In the lab, LiYF4 (I41/a) shows a band gap of 10.0 eV (scheelite).
Q: What does r²SCANh give for tetragonal LiYF4 (r2SCAN-optimized structure)?
A: The calculated smallest direct gap is 10.01 eV.

Task: estimate the optB86b-vdW result for rock-salt CeS.
Answer: second-order elastic constant C33 257 GPa, second-order elastic constant C44 29.0 GPa and second-order elastic constant C66 29.0 GPa

Task: estimate the r²SCANh result for rock-salt LiH (r2SCAN-optimized structure).
Answer: calculated smallest direct gap 4.21 eV

Experiment gives Ca(OH)2 (P-3m1) a bulk modulus of 37.8 GPa (powder, static compression).
Q: What does vdW-DF-cx give for Ca(OH)2 (space group P-3m1)?
A: The bulk modulus K is 38 GPa.

When Co2TiSn (Fm-3m) is measured, the formation enthalpy is -154 kJ/mol (powder, 298 K, high-temperature direct synthesis calorimetry).
Task: estimate the vdW-DF2 result for Heusler Co2TiSn.
Answer: heat of formation -0.2 eV/atom

Experiment gives Ag2MoO4 (Fd-3m) an optical gap of 3.38 eV (the highest of five samples, the lowest being 3.30 eV, at an unstated temperature, by diffuse reflectance, on a powder).
Q: What does CAM-B3LYP give for Ag2MoO4 (space group Fd-3m, cubic) (r2SCAN-optimized structure)?
A: The calculated smallest direct gap is 6.77 eV.

Task: estimate the r²SCAN+D3 result for hexagonal La2O3.
Answer: polycrystalline shear modulus G 45.0 GPa, isotropic modulus of elasticity E 120 GPa, effective isotropic Poisson ratio 0.339, second-order elastic constant C11 218 GPa, second-order elastic constant C12 130 GPa and second-order elastic constant C13 87.8 GPa

Task: estimate the rev-vdW-DF2 result for Ce3Al (space group P63/mmc).
Answer: magnetization M 0.4 Bohr magnetons per atom

Q: What does PBEsol give for beryl (Be3Al2Si6O18) (r2SCAN-optimized structure) (remark: on the structure from r²SCAN)?
A: The high-frequency dielectric constant is 2.55.

When ZnAs (Pbca) is measured, the band gap is 0.9 eV (diffuse reflectance).
Task: estimate the an optimally tuned hybrid with spin-orbit coupling result for orthorhombic ZnAs (r2SCAN-optimized structure).
Answer: calculated E_gap 0.8 eV

Experiment gives FeCl2 (R-3m) an ordered moment of 4.4 μB (hexagonal, for Fe, neutron diffraction).
Task: estimate the optB88-vdW result for lawrencite (FeCl2) (space group R-3m).
Answer: Fe spin moment 3.47 Bohr magnetons

When CsF (Fm-3m) is measured, the bulk modulus is 23.5 GPa (NaCl structure, 298 K, adiabatic).
Task: estimate the r2SCAN result for B1 CsF.
Answer: bulk modulus K 26 GPa

Experiment gives AgBiP2Se6 (R-3) a band gap of 1.44 eV (single crystal, optical transmission).
Q: What does OFR2 give for AgBiP2Se6 (space group R-3)?
A: The calculated E_gap is 1.4 eV.

Task: estimate the BLYP result for antifluorite K2O.
Answer: calculated E_gap 1.7 eV

In the lab, La3S4 (I-43d) shows a formation enthalpy of -401 kcal/mol (298 K).
Q: What does r²SCAN+rVV10 give for Th3P4-type La3S4?
A: The heat of formation is -2.5 eV/atom.

Q: What does HSEsol give for Heusler Ru2MnGa?
A: The heat of formation is -0.3 eV/atom.

Task: estimate the HSE06 result for L12 Pd3Sn.
Answer: heat of formation -0.6 eV/atom

Task: estimate the B3LYP result for orthorhombic CuGeO3 (space group Pmma, orthorhombic) (remark: in its own antiferromagnetic order).
Answer: magnetization M 0.0 Bohr magnetons per atom

Experiment gives CaAlSiN3 (orthorhombic, Cmc21) a band gap of 4.91 eV.
Q: What does mTASK give for CaAlSiN3 (space group Cc) (on the r2SCAN structure)?
A: The calculated E_gap is 5.2 eV.

When BaAl4Se7 (Pc) is measured, the volume is 25.32 Å³/atom (93 K, diffraction).
Q: What does SCAN give for BaAl4Se7 (space group Pc)?
A: The V/N is 27 Å3/atom.

Experimentally, KCl (Fm-3m) has a volume of 31.15 Å³/atom (diffraction).
Task: estimate the r²SCAN+rVV10, at 300 K with vibrations result for KCl.
Answer: V/N 31 Å3/atom

Experiment gives LiBa4Ta3O12 (P63mc) a = 5.802, c = 19.085 Å (diffraction).
Task: estimate the HSEsol result for 8H hexagonal perovskite LiBa4Ta3O12.
Answer: cell length a 5.739 Å and cell length c 18.957 Å

In experiments on CdP2 (tetragonal), the electronic permittivity is 7.7 (single crystal, along c, 300 K, infrared reflectivity oscillator fit).
Task: estimate the RPBE result for β-CdP2 (space group P43212, tetragonal).
Answer: high-frequency dielectric constant 9.62

Q: What does r²SCAN+rVV10 give for PtTe (space group R-3m, rhombohedral)?
A: The cohesive energy is 4.68 eV/atom.

Experiment gives VCo3 (P63/mmc) a = 5.032, c = 12.27 Å (diffraction).
Task: estimate the LDA result for VCo3 (space group P63/mmc, hexagonal).
Answer: cell length a 4.862 Å and cell length c 11.849 Å

In the lab, NdB6 (Pm-3m) shows a = 4.125 Å (polycrystal).
Q: What does r²SCAN+D3 give for NdB6 (space group Pm-3m)?
A: The cell length a is 4.115 Å.

When Ru2Ge3 (P-4c2) is measured, the volume is 14.76 Å³/atom (diffraction).
Task: estimate the OFR2 result for Ru2Ge3 (space group P-4c2).
Answer: V/N 15 Å3/atom

When LaVO4 (P21/c) is measured, b = 7.281, c = 6.722 Å (monoclinic (monazite type), powder, P21/n setting, XRD reference data, on the paper's own axes).
Task: estimate the HSEsol result for LaVO4 (space group P21/c, monoclinic).
Answer: cell length a 6.642 Å, b lattice parameter 7.218 Å, cell length c 8.308 Å and β angle 125.60 deg

Q: What does MS2 give for Cs2Cd3Te4 (space group Ibam, orthorhombic)?
A: The heat of formation is -0.7 eV/atom.

Q: What does PBEsol give for Ag7PbP3S12 (space group P21/c, monoclinic)?
A: The heat of formation is -0.2 eV/atom.

In the lab, Sm4GaSbS9 (Aea2) shows a band gap of 2.23 eV (orthorhombic).
Q: What does OFR2 give for Sm4GaSbS9 (space group Aea2, orthorhombic) (remark: 4f levels left out)?
A: The calculated smallest direct gap is 2.32 eV.

Task: estimate the LDA result for rutile-type OsO2.
Answer: Os spin moment 0.00 Bohr magnetons